Calculated properties

| Compound | Space group | Functional | K0 [GPa] | experiment |
|---|---|---|---|---|
| monoclinic NbKSe₂ | P2₁/m | r²SCAN+rVV10 | 60 | - |
| monoclinic Ti₂Rb₂O₅ | C2/m | r2SCAN | 67 | - |
| cubic Nb₂N₃ | Ia-3 | r2SCAN | 262 | Nb2N3 (Pnma): bulk modulus 300 GPa (compression in a diamond anvil cell) |
| tetragonal In₇Cd₂Ag₄Li₆AsSe₄S₁₆ | I-4 | r²SCAN+rVV10 | 46 | - |
| Hf5Be2C4 | P63/mmc | r2SCAN | 205 | - |
| orthorhombic Ti₂Tl₂O₅ | Pbam | r2SCAN | 73 | - |
| As2Se2S | C2/m | r²SCAN+rVV10 | 25 | - |
| GdAgMg8Hg22Te32 | Cm | r²SCAN+rVV10 | 41 | - |
| tetragonal WNdLaO₆ | I4₁cd | r2SCAN | 109 | - |
| Zn3CoO4 | Pmn21 | r²SCAN+U | 149 | - |
| Zn4B6O12S | I-43m | r2SCAN | 192 | - |
| trigonal ThGa₆Te₈ | P-3m1 | r²SCAN+D4 | 22 | - |
| triclinic TcSn₄Ti₁₄HfO₄₀ | P-1 | r2SCAN | 194 | - |
| monoclinic NiKO₂ | C2/m | r²SCAN+U | 41 | - |
| Cs2Ni(CN)4 | C2/m | r2SCAN | 12 | - |
| tetragonal BiAgNb₆ | P4/nmm | r2SCAN | 88 | - |